Simulation summary

O2 Si1 (Ama2, No. 40); r2SCAN meta-GGA (remark: without LO-TO splitting); highest zone-center phonon frequency: 1217 cm-1; vs lab value: O2 Si1 (rutile (stishovite), P42/mnm): highest zone-centre phonon 967 cm⁻¹ (Raman scattering)
B5 N4 P1 (I-4, No. 82); HSE12s; computed band gap: 4.33 eV
Ca1 Ni4 O8 (R-3m, No. 166), uniaxial [0001] strain of -1%; DFT (PBEsol) (remark: without LO-TO splitting); highest zone-center phonon frequency: 607 cm-1
hexagonal WC (P-6m2, No. 187), +2.4% strain along the [0001] axis, no transverse cell relaxation; r2SCAN meta-GGA; density of states within about 0.2 eV of the Fermi level: 0.119 states/eV per atom; energy relative to the unstrained cell: 17.74 meV/atom; uniaxial stress, positive in tension: 22.13 GPa
ordered Sc0.2In0.6Al0.2N (R3m, No. 160), uniaxial [1-100] strain of +2%; DFT (PBEsol) (remark: without LO-TO splitting); highest zone-center phonon frequency: 719 cm-1
wurtzite BeO, +1% (10-10) biaxial strain; Tersoff (force field); energy relative to the unstrained cell: 2.349 meV/atom; mean in-plane stress, positive in tension: 5.006 GPa
As3 Ga1 P1 Sb3 (R3m, No. 160); DFT (PBEsol); volume: 30.3 Å³/atom
As3 Ga1 In5 P1 Sb2 (P1, No. 1); r2SCAN+D3(BJ)-ATM; volume: 28.7 Å³/atom
Ca1 P4 Sr2 Zn2 (C2/m, No. 12); GAM; highest zone-centre vibration of the computed cell: 457.9 cm⁻¹
K1 Lu1 Po2 (P6_3/mmc, No. 194); DFT (PBEsol) (remark: without LO-TO splitting); highest zone-center phonon frequency: 145 cm-1
Ca6 O8 Pt1 (Fm-3m, No. 225); r2SCAN meta-GGA (remark: without LO-TO splitting); highest zone-center phonon frequency: 527 cm-1
Ni1 Pt1 V10 (P-1, No. 2); HSE06 hybrid DFT (remark: doubtful: the cell and its end members may not have kept one structure); energy of mixing from V5Pt and V5Ni in the C2/m structure: -1.810 meV/atom
ordered MgS0.25Te0.75 (Cm, No. 8); HSE06 hybrid DFT; computed smallest direct gap: 2.802 eV
r-BN (R3m, No. 160); HSE06 hybrid DFT; computed smallest direct gap: 6.103 eV; vs lab value: BN (hexagonal (layered), P63/mmc): smallest direct gap 6.42 eV (film, 300 K, photocurrent excitation spectroscopy)
YPt2Zn (P4/mmm); HISS; lowest optical phonon at the zone centre (negative if imaginary): 43.13 cm⁻¹
Si2 Y3 (R-3m, No. 166); rVV10; computed band gap: 0.00 eV
Al5 Zn3 (R-3m, No. 166); r2SCAN meta-GGA; volume: 15.5 Å³/atom
ordered Ga0.5Al0.5P0.375As0.625 (Cm, No. 8); DFT (PBEsol); formation energy: -0.42 eV/atom
H2 In1 K1 (Cmcm, No. 63); HSE06 hybrid DFT (remark: doubtful: two programs disagree under PBEsol); volume: 22.1 Å³/atom
Ga1 Nb2 P1 (R-3m, No. 166), constrained to the Zr2GaP lattice; r2SCAN+SOC; density of states within about 0.2 eV of the Fermi level: 0.668 states/eV per atom; mean Fermi velocity: 3.716 10⁵ m/s
O3 S1 (P2_1/c, No. 14), ε_biax = +3% in the (010) plane, all other strains zero; HSE06+D3(BJ); computed smallest direct gap: 7.841 eV
Hf1 P2 V3 (I4mm, No. 107), -1.5% (110) biaxial strain; r2SCAN meta-GGA (remark: without LO-TO splitting); highest zone-center phonon frequency: 445 cm-1
Au3 In1 Sn2 (P-6m2, No. 187); DFT-LDA; formation energy: 0.03 eV/atom
Co2 Y1 Zn3 (Cmmm, No. 65); HSE06 hybrid DFT; density of states within about 0.2 eV of the Fermi level: 0.339 states/eV per atom; spin polarisation near the Fermi level: 30.47 %; largest spin moment on one atom: 1.818 μB